First-principles data

## GaS (space group P63mc), shear strain of +1.12% between the [1-100] and [11-20] directions
LDA results
direction-averaged hole mass mh (harmonic mean): 0.347 m_e

## TaMoSe4 (space group P-6m2)
LDA results
DOS within ~0.2 eV of EF: 0.450 states/eV per atom

## Ba2Pd4PBi3 (space group P4mm)
PBE results
theoretical density: 8.537 g cm⁻³
average distance from each atom to its closest neighbor: 2.844 Å
unit-cell edge length a: 4.538 Å
cell parameter along the c axis: 12.83 Å
average distance from the Bi site to its 5 nearest neighbors: 2.882 Å

## IrCuAl (space group P3m1), using the CoCuAl cell parameters
r2SCAN results
Fermi-level density of states: 0.423 states/eV per atom
avg. Fermi velocity vF: 6.144 10⁵ m/s

## LuVO4 (space group P21)
PBE results
remark: doubtful
average electron effective mass: 2.21 m_e

## TiGe (space group F-43m)
PBEsol results
remark: without LO-TO splitting
top zone-centre optical mode: 253 cm^-1

## LiNi2O2F (space group P4/nmm)
PBE+U results
net spin moment: 0.0 μB per atom

## Sc5InN6 (space group P2/m)
PBE results
heat of formation: -1.5 eV per atom

## CdCl2-type NiCl2 (space group R-3m), under biaxial strain of +2% in the (0001) plane
rev-vdW-DF2 results
remark: without LO-TO splitting
top zone-centre optical mode: 257 cm^-1

## BiScO3 (space group P4mm), under 5 GPa
PBEsol results
V/N: 13 Å3/atom
measured: BiScO3 (C2) at ambient pressure: volume 13.73 Å³/atom (diffraction)

## RuNb2WC4 (space group Pmm2)
MACE-MPA-0 (machine-learned potential) results
lowest ω_opt(Γ) (< 0 if imaginary): 72.16 cm^-1

## KGeI3 (space group R3m)
WC results
calculated smallest direct gap: 1.018 eV